Formula & Space group & System & Theory & Remark & Result & observed \\
\hline
MgSc$_{2}$Fe & P4/mmm & (110) slab, film 8.8 angstroms in thickness & HSEsol & - & calculated band gap 0.00 eV & - \\
InPS$_{3}$Se & P1 & $\mathrm{Cl_{S}}$ (site 2 of 3), 1 of 18 replaced & DD-PBE0 & - & calculated max. energy gap near E$_{F}$ 1.753 eV; calculated energy separation between the highest filled and lowest empty states 1.753 eV; total spin moment m$_{s}$ of the cell 1 μ_B; highest spin magnetic moment among all atomic sites 0.243 μ_B & - \\
SrCaTi2O6 & I-42m & - & PBEsol & - & V/N 11.4 A^3/atom & - \\
MgZn2Se2Te & Cm & - & r2SCAN & - & onset of the high-absorption region (α ≥ 10/μm) 3.309 eV; reflectance (589 nm) 21.41 %; n(589 nm) 2.720; optical extinction coefficient at a wavelength of 589 nm 0.079; n(193 nm) 2.021; optical extinction coefficient at a wavelength of 193 nm 2.019 & - \\
Ti4IrCo & P4/mmm & - & PBEsol & - & frequency of the lowest Γ-point optical mode (negative values denote imaginary frequencies) 112.0 1/cm & - \\
Li$_{4}$CaSb$_{2}$ & R$\bar{3}$m & (11$\bar{2}$0) slab, film 9.3 angstroms in thickness & PET-MAD-S 1.6 (machine-learned potential) & - & γ$_{surf}$ 0.63 J/m² & - \\
ordered Hf$_{2}$Ga$_{0.5}$Al$_{0.5}$N & P$\bar{6}$m2 & - & r2SCAN & - & lattice parameter a 3.186 Å; c 14.03 Å & - \\
Ti$_{2}$SbS & R3m & $\mathrm{As_{Sb}}$, 1 of 16 replaced & HSE06 & - & substitution energy -0.59 eV & - \\
In$_{2}$GaAl$_{3}$Sb$_{6}$ & P1 & $\mathrm{V_{In}}^{0}$, vs. pure elements, 36 atoms/cell & LDA & doubtful: it includes the strain energy of another functional's geometry & formation energy 2.77 eV & - \\
TiTaW$_{2}$ & F$\bar{4}$3m & (110) slab, film 11.2 angstroms in thickness & r2SCAN & - & average nearest-neighbor distance 2.695 Å; film thickness (nucleus to nucleus) 9.099 Å; minimum atomic pair distance r$_{min}$ 2.637 Å & - \\
Ba$_{2}$Pb$_{4}$HfO$_{8}$ & I4/mmm & - & r2SCAN & - & V/N 18.9 A^3/atom & - \\
LaBrI$_{2}$ & P2$_{1}$/m & - & GW (G0W0@r2SCAN) & - & calculated band gap 4.78 eV & - \\
YRhPdIn & F$\bar{4}$3m & $\mathrm{In_{Rh}}^{0}$, vs. pure elements, 32 atoms/cell & r2SCAN & - & formation energy 1.00 eV & - \\
Cu$_{2}$SiS$_{3}$ & Cmc2$_{1}$ & $\mathrm{Fe_{Si}}$, 1 of 6 replaced & HSE06+SOC & - & calculated max. energy gap near E$_{F}$ 1.085 eV; total spin moment m$_{s}$ of the cell 3.999 μ_B; highest spin magnetic moment among all atomic sites 3.657 μ_B; maximum magnitude of the site-projected orbital moment 0.057 μ_B & undoped Cu2SiS3 (Cc): band gap 2.56 eV (powder) \\
AuAg$_{4}$ & I4/m & (110) slab, film 9.1 angstroms in thickness & HSE06 & - & vacuum work function 4.09 eV & - \\
Li2ZnHfS4 & P-42m & - & r2SCAN & - & formation energy -1.44 eV atom⁻¹ & - \\